First-principles data

| compound | symmetry | case | theory | remark | result | expt. |
|---|---|---|---|---|---|---|
| AuSbS2 | #12 | - | DFT (LDA) | - | density of states at the Fermi level 0.231 states/eV per atom; mean Fermi velocity 8.183 10⁵ m/s | - |
| WSiC2 | #186 | - | DFT-PBE | without LO-TO splitting | top optical phonon 765 cm-1 | - |
| ZrSiO4 | Cmmm | - | DFT-r2SCAN | - | theoretical band gap 1.9 eV | ZrSiO4 (I41/amd): band gap 7.1 eV (estimate from synchrotron-excited luminescence spectra) |
| GaN | - | +4.5% biaxial strain parallel to (0001) | DFT-PBE | doubtful | static permittivity 13 | unstrained GaN (wurtzite, P63mc): static permittivity 8.9 (298 K) |
| WMoCo6 | #187 | +2% strain along the [0001] axis, no transverse cell relaxation | DFT-PBE | - | net moment 0.2 μB/atom | - |
| cubic perovskite BaTiO3 | - | strained +5.4% in shear between [001] and [110] | rigid-ion Morse (force field) | - | energy relative to the unstrained cell 15.25 meV/atom; shear stress 7.061 GPa | - |
| Ge3Si2C7 | #8 | - | DFT-r2SCAN | - | density of states within about 0.4 eV of the Fermi level 0.158 states/eV per atom | - |
| Bi4SeTe5 | - | sheet | HSE06@PBE | doubtful | ionization energy 5.9 eV | - |